Simulation summary

HSE06@PBE run on orthorhombic ZnGeN2 [Pna21] finished: theoretical bandgap energy = 3.0 eV; vs measured: band gap = 3.2 eV (powder, diffuse reflectance at room temperature)
PBE run on GdN, (001) film, thickness ~10 Å, Y replacing the outermost Gd atoms finished: theoretical bandgap energy = 0.0 eV
PBE run on SnGe2O6 [C2] finished: theoretical bandgap energy = 2.5 eV
PBEsol run on ScInN2(1 1 0) surface [P4/mmm], d_slab = 9.1 Å (remark: doubtful: the gap is so narrow that the bands may be crossed or inverted) finished: theoretical bandgap energy = 0.1 eV
HSE06@PBE run on Mg3Zn5Te8 [Cm] finished: theoretical bandgap energy = 2.2 eV
PBE0@PBE run on MgSb2O6 [P42/mnm] finished: theoretical bandgap energy = 3.9 eV; vs measured: optical gap = 4.3 eV (powder, optical)
PBE run on Rh3Co4Ru5 [C2] finished: theoretical bandgap energy = 0.0 eV
HSE06 run on W3MoTe7Se [Pm] finished: theoretical bandgap energy = 0.0 eV
PBE+D3(BJ) run on SrBi3, (111) film, about 12 Å thick, with P for the outermost Bi finished: theoretical bandgap energy = 0.0 eV
HSEsol run on CsCl-type IrGa(1 1 0) surface, d_slab = 4.3 Å finished: theoretical bandgap energy = 0.0 eV
r2SCAN0 run on Ga5NP3As(1 0 0) surface [Imm2], d_slab = 5.6 Å finished: theoretical bandgap energy = 1.3 eV
HSE06 run on LiBiCl4 [C2/m], sheet, 2-layer stack finished: theoretical bandgap energy = 3.8 eV
PBE0@PBE run on M'-YTaO4(0 1 0) surface, d_slab = 11.1 Å finished: theoretical bandgap energy = 6.8 eV; vs measured: YTaO4 (P2/c): optical gap = 5.1 eV (at an unstated temperature, from absorption and luminescence, on a powder)
PBE run on SrCd2As2(10-11) surface [P-3m1], d_slab = 10.2 Å finished: theoretical bandgap energy = 0.6 eV
PBE0@PBE run on In2SeS [R3m], sheet, 2 layers finished: theoretical bandgap energy = 2.4 eV
HSE06@PBE run on GaAlO3(11-20) surface [R3c], d_slab = 9.7 Å finished: theoretical bandgap energy = 4.1 eV; vs measured: GaAlO3 (alloy, R-3c): band gap = 6.45 eV (film, XPS energy-loss onset)